GAM gives Ti5W in P4/mmm an average volume per atom of 17.0 A^3/atom. PBEsol predicts that NiSc2SiO6 in R-3 has an average volume per atom of 9.7 A^3/atom. PET-OMat-S (machine-learned potential) gives Ba2Ni3 in P-3m1 an average volume per atom of 28.5 A^3/atom. PBEsol gives CrW3Si8 in C222 an average volume per atom of 12.9 A^3/atom. LDA gives InGaZnO4 in R3m (at 5 gigapascals) an average volume per atom of 11.1 A^3/atom. r²SCAN+D4 gives SrO2 in Cmcm (-1% uniaxial deformation along [100]) an average volume per atom of 17.2 A^3/atom. Measurements on unstrained SrO2 (I4/mmm) find a volume of 13.76 Å³/atom (diffraction). PBEsol predicts that Mg2AgPtSb2 in P-4m2 has an average volume per atom of 21.5 A^3/atom. r2SCAN gives Sc2InAlN4 in Pm an average volume per atom of 13.5 A^3/atom. PBEsol predicts that Ga2Al3P2Sb3 in R3m has an average volume per atom of 25.2 A^3/atom. vdW-DF predicts that CuBS2 in I-42d (+1% uniaxial deformation along [110]) has an average volume per atom of 15.4 A^3/atom. r2SCAN gives L12 MnNi3 (+1% uniaxial deformation along [001]) an average volume per atom of 11.2 A^3/atom. In experiments on unstrained MnNi3 (Pm-3m), the volume is 11.60 Å³/atom (diffraction). PBEsol predicts that TiGeSi in C2/m has an average volume per atom of 14.7 A^3/atom. PET-MAD-S 1.6 (machine-learned potential) predicts that zinc-blende AlAs in F-43m has an average volume per atom of 22.9 A^3/atom. Experimentally, it has a volume of 22.67 Å³/atom (diffraction). LDA gives YWB4 in P6/mmm an average volume per atom of 9.6 A^3/atom. HSE06+D3(BJ) gives ZrTiSnS6 in Cm an average volume per atom of 20.6 A^3/atom. r2SCAN gives MgSiO3 in Ibam an average volume per atom of 14.0 A^3/atom. In experiments on MgSiO3 (Pbca), the volume is 10.43 Å³/atom (diffraction). PBEsol predicts that AgZn2GaSe4 in I-42m has an average volume per atom of 23.3 A^3/atom. LDA predicts that CaGaH5 in F-43m has an average volume per atom of 8.8 A^3/atom. MACE-MPA-0 (machine-learned potential) predicts that HfTiNbIn in P4mm has an average volume per atom of 19.9 A^3/atom. r2SCAN gives InGaO2 in R-3m an average volume per atom of 12.6 A^3/atom. r2SCAN predicts that MgCdZnS3 in P3m1 has an average volume per atom of 22.5 A^3/atom. r²SCAN+D3(BJ)-ATM gives CsP3 in I4/mcm an average volume per atom of 36.7 A^3/atom. PBEsol gives Cd2HgZnSe4 in P-4m2 an average volume per atom of 26.9 A^3/atom. PET-MAD-S 1.6+D3(BJ) (machine-learned potential) predicts that RbSiH2 in C2 has an average volume per atom of 24.4 A^3/atom.